GaBP2 (space group #115) was studied in GGA-PBE, where its V/N equals 15.9 Å3/atom.
In experiments on BAsO4 (I-4) at ambient pressure, the volume is 11.26 Å³/atom (diffraction). cristobalite-type boron arsenate (at 9 GPa) was studied in GGA-PBEsol, where its V/N equals 10.1 Å3/atom.
Experimentally, Ag (P63/mmc) at ambient pressure has a volume of 18.04 Å³/atom (diffraction). 4H-silver (space group #194) (at 7.5 GPa) was studied in PBE+rVV10L, where its V/N equals 16.4 Å3/atom.
Experimentally, RuAs2 (Pnnm) has a volume of 16.61 Å³/atom (diffraction). anduoite (ruthenium diarsenide) was studied in GGA-PBEsol, where its V/N equals 16.6 Å3/atom.